Calculated properties

When Li2SrGa2 [I4/mmm] (under biaxial strain of +3% in the (001) plane) is calculated with PET-OMat-S (machine-learned potential), the volume is 23 Å³/atom.

When BAlPSb [P3m1] is calculated with MACE-MPA-0 (machine-learned potential), the volume is 20 Å³/atom.

When InGa5P3As3 [P3m1] is calculated with PET-OMat-S+D3(BJ) (machine-learned potential), the volume is 22 Å³/atom.

When CSi5N8 [R-3m] is calculated with GFN1-xTB (tight binding), the volume is 8 Å³/atom.

When SnGeSe2 [R-3m] is calculated with rev-vdW-DF2, the volume is 26 Å³/atom.

We ran PET-MAD-S 1.6 (machine-learned potential) on TiPt3Si4 [Pm] (under biaxial strain of -2.25% in the (001) plane) and found that its volume is 15 Å³/atom.

When CuPt-ordered GaAlAs2 [R3m] is calculated with GFN1-xTB (tight binding), the volume is 23 Å³/atom.

We ran DFT-PBEsol on Mg2CdWTe6 [Pmmn] and found that its volume is 32 Å³/atom.

We ran DFT-PBE on Ni10In2Al3 [Pnnm] and found that its volume is 13 Å³/atom.

When H2TaNbO6 [R3] is calculated with DFT-PBE, the volume is 9 Å³/atom.

When unstrained SiO2 (P6222) is measured, the volume is 13.23 Å³/atom (diffraction). When beta-quartz SiO2 (under biaxial strain of +2.4% in the (10-10) plane) is calculated with PET-OMat-S (machine-learned potential), the volume is 14 Å³/atom.

When SnGeO4 [P-421m] is calculated with DFT-r2SCAN, the volume is 11 Å³/atom.

When beta-Ge3N4 [P63/m] (under biaxial strain of +0.75% in the (0001) plane) is calculated with DFT-PBEsol, the volume is 13 Å³/atom.

We ran DFT (LDA) on WSeTe [P-6m2] and found that its volume is 22 Å³/atom.

We ran rigid-ion Morse (force field) on Sr2ZrSnO6 [I4/m] (+1.5% biaxial strain in the (100) plane) and found that its volume is 14 Å³/atom.

In the lab, Ag2O (Pn-3m) shows a volume of 17.50 Å³/atom (diffraction). When cuprite-type Ag2O [Pn-3m] is calculated with PET-OMAD-S (machine-learned potential), the volume is 17 Å³/atom.

When Sn3Ge2 [P4/mbm] is calculated with GFN1-xTB (tight binding), the volume is 19 Å³/atom.

When Pb2Cd2Se2TeS [P4/mmm] is calculated with DFT-PBEsol, the volume is 26 Å³/atom.

We ran PBE+U on Cd2FeV2O8 [Cmce] and found that its volume is 13 Å³/atom.

We ran revPBE+D3(BJ) on In2GaSb2P [Cm] and found that its volume is 29 Å³/atom.

When B1 SnC is calculated with MS2, the volume is 13 Å³/atom.

We ran DFT-r2SCAN on Ti2Ta2Ru5Al [Amm2] ([001] axis strained uniaxially by -2%) and found that its volume is 15 Å³/atom.

We ran PET-OMat-S (machine-learned potential) on RuNbO4 [Cmmm] (under biaxial strain of +2.4% in the (100) plane) and found that its volume is 12 Å³/atom.

When CeTi2Ge2Sb [P4mm] is calculated with MACE-MPA-0 (machine-learned potential), the volume is 21 Å³/atom.

In the lab, Bi2O2Se (I4/mmm) shows a volume of 18.49 Å³/atom (diffraction). We ran PET-OMAD-S (machine-learned potential) on Bi2O2Se [I4/mmm] and found that its volume is 18 Å³/atom.

When Sc2ZrAs2S2 [Pmmm] (-1.5% biaxial strain in the (010) plane) is calculated with DFT-PBEsol, the volume is 20 Å³/atom.

When Mn2Pt3Ni3 [Pmmm] is calculated with MACE-MPA-0 (machine-learned potential), the volume is 13 Å³/atom.

Experiment gives unstrained WS2 (R3m) a volume of 17.74 Å³/atom (diffraction). We ran GFN1-xTB (tight binding) on WS2 [P21/c] ([001] axis strained uniaxially by -2%) and found that its volume is 17 Å³/atom.

When NaCa2Nb3O10 [P4/mmm] is calculated with DFT-r2SCAN, the volume is 14 Å³/atom.

When Ta2Nb3N5 [P-6m2] is calculated with DFT-PBE, the volume is 11 Å³/atom.

We ran rigid-ion Morse (force field) on GeSi2O6 [C222] and found that its volume is 15 Å³/atom.

When K2Na3Ag3Se4 [Cm] (under biaxial strain of +2% in the (001) plane) is calculated with DFT-PBE, the volume is 30 Å³/atom.